{"formula": "Hf3Ti2N5", "sg": "C2/m, monoclinic", "xc": "PBE", "atomic volume [Å^3/atom]": 11.0}
{"formula": "KBiO2", "sg": "R-3m", "case": "at 2.5 GPa", "xc": "BLYP", "atomic volume [Å^3/atom]": 18.0, "measured": "KBiO2 (C2/c) at ambient pressure: volume 18.92 Å³/atom (diffraction)"}
{"formula": "Ag2GaVTe4", "sg": "I-4, tetragonal", "case": "+1% uniaxial strain along [001]", "xc": "BLYP", "atomic volume [Å^3/atom]": 33.6}
{"formula": "BAs", "sg": "P63/mmc", "case": "+1% biaxial strain in the (0001) plane", "xc": "GFN1-xTB (tight binding)", "atomic volume [Å^3/atom]": 17.4, "measured": "unstrained BAs (F-43m): volume 13.63 Å³/atom (diffraction)"}
{"formula": "Li8SnO6", "sg": "P63cm", "xc": "MACE-MPA-0+D3(BJ) (machine-learned potential)", "atomic volume [Å^3/atom]": 9.9, "measured": "Li8SnO6 (R-3): volume 8.77 Å³/atom (diffraction)"}
{"formula": "SnGe4SiN8", "sg": "Pm, monoclinic", "xc": "PBEsol", "atomic volume [Å^3/atom]": 12.7}
{"formula": "La2PtAuAl6", "sg": "Cm, monoclinic", "xc": "PBE", "atomic volume [Å^3/atom]": 20.8}
{"formula": "MgSnO2", "sg": "P3m1, trigonal", "xc": "MACE-MPA-0 (machine-learned potential)", "atomic volume [Å^3/atom]": 17.9}
{"formula": "FeCoPdNi", "sg": "Pmmm, orthorhombic", "xc": "PBE", "atomic volume [Å^3/atom]": 12.3}
{"formula": "GaAlNAs", "sg": "P3m1", "xc": "PBE", "atomic volume [Å^3/atom]": 17.1}
{"formula": "kalsilite (KAlSiO4)", "sg": "P6_3, hexagonal", "case": "+2% biaxial strain in the (0001) plane", "xc": "PBE", "atomic volume [Å^3/atom]": 15.4, "measured": "unstrained KAlSiO4 (P63): volume 14.32 Å³/atom (diffraction)"}
{"formula": "TiVO4", "sg": "I-4m2", "xc": "PET-OMat-S (machine-learned potential)", "atomic volume [Å^3/atom]": 11.6}
{"formula": "MgHg2SeTe2", "sg": "P3m1, trigonal", "xc": "PET-OMAD-S+D3(BJ) (machine-learned potential)", "atomic volume [Å^3/atom]": 30.9}
{"formula": "IrCuAl2", "sg": "P4/mmm", "xc": "SevenNet-0 (machine-learned potential)", "atomic volume [Å^3/atom]": 13.7}
{"formula": "Sr2TiSnO6", "sg": "Fm-3m, cubic", "case": "+3% uniaxial strain along [110]", "xc": "rigid-ion Morse (force field)", "atomic volume [Å^3/atom]": 12.9}
{"formula": "PbSnO3", "sg": "Amm2", "case": "+2.25% biaxial strain in the (010) plane", "xc": "PET-MAD-S 1.6 (machine-learned potential)", "atomic volume [Å^3/atom]": 14.3, "measured": "unstrained PbSnO3 (Fd-3m): volume 15.39 Å³/atom (diffraction)"}
{"formula": "Pb3Ga8", "sg": "Immm, orthorhombic", "xc": "r2SCAN", "atomic volume [Å^3/atom]": 22.5}
{"formula": "Ag2GaAlO4", "sg": "C2/m, monoclinic", "case": "at 20 GPa", "xc": "PET-OMAD-S+D3(BJ) (machine-learned potential)", "atomic volume [Å^3/atom]": 9.6}
{"formula": "BaLiAgGeSe4", "sg": "I-4, tetragonal", "case": "+1% uniaxial strain along [001]", "xc": "PET-MAD-S 1.6+D3(BJ) (machine-learned potential)", "atomic volume [Å^3/atom]": 25.8}
{"formula": "FeCo3Ni3Ge", "sg": "P4mm, tetragonal", "xc": "PET-OMat-S (machine-learned potential)", "atomic volume [Å^3/atom]": 11.2}
{"formula": "ZrNiSi2", "sg": "Pmn2_1, orthorhombic", "case": "+0.75% biaxial strain in the (100) plane", "xc": "SevenNet-0 (machine-learned potential)", "atomic volume [Å^3/atom]": 14.5}
{"formula": "GeAl", "sg": "Cmmm, orthorhombic", "xc": "PBEsol", "atomic volume [Å^3/atom]": 17.4}
{"formula": "tetragonal silicon disulfide", "sg": "I-42d, tetragonal", "case": "-1.5% biaxial strain in the (001) plane", "xc": "r2SCAN", "atomic volume [Å^3/atom]": 22.0, "measured": "unstrained SiS2 (I-42d): volume 21.34 Å³/atom (diffraction)"}
{"formula": "CdHgTe2", "sg": "P-4m2, tetragonal", "xc": "PET-MAD-S 1.6 (machine-learned potential)", "atomic volume [Å^3/atom]": 35.4}
{"formula": "Ni5Ge3", "sg": "C2/c", "xc": "PET-OMAD-S (machine-learned potential)", "atomic volume [Å^3/atom]": 12.0}
{"formula": "ScMn4O8", "sg": "P6_3mc, hexagonal", "xc": "PBE+U", "atomic volume [Å^3/atom]": 11.4}
{"formula": "NbSnS2", "sg": "P6_3/mmc, hexagonal", "case": "at 1.5 GPa", "xc": "PBEsol", "atomic volume [Å^3/atom]": 20.0, "measured": "NbSnS2 (P63/mmc) at ambient pressure: volume 20.78 Å³/atom (diffraction)"}
{"formula": "InAlSb2", "sg": "P-4m2, tetragonal", "xc": "PBE+D4", "atomic volume [Å^3/atom]": 31.8}
{"formula": "Ba2HfPbO6", "sg": "P4/mmm", "case": "+3% biaxial strain in the (001) plane", "xc": "PET-MAD-S 1.6+D3(BJ) (machine-learned potential)", "atomic volume [Å^3/atom]": 15.7}
{"formula": "SrCaRuO4", "sg": "I4mm", "xc": "MACE-MPA-0 (machine-learned potential)", "atomic volume [Å^3/atom]": 13.4}
{"formula": "MnFeCo", "sg": "P3m1, trigonal", "case": "+0.8% uniaxial strain along [11-20]", "xc": "MACE-MPA-0 (machine-learned potential)", "atomic volume [Å^3/atom]": 10.8}
{"formula": "Au3Ag3Sn2", "sg": "Amm2", "case": "-2.4% biaxial strain in the (001) plane", "xc": "LDA", "atomic volume [Å^3/atom]": 17.6}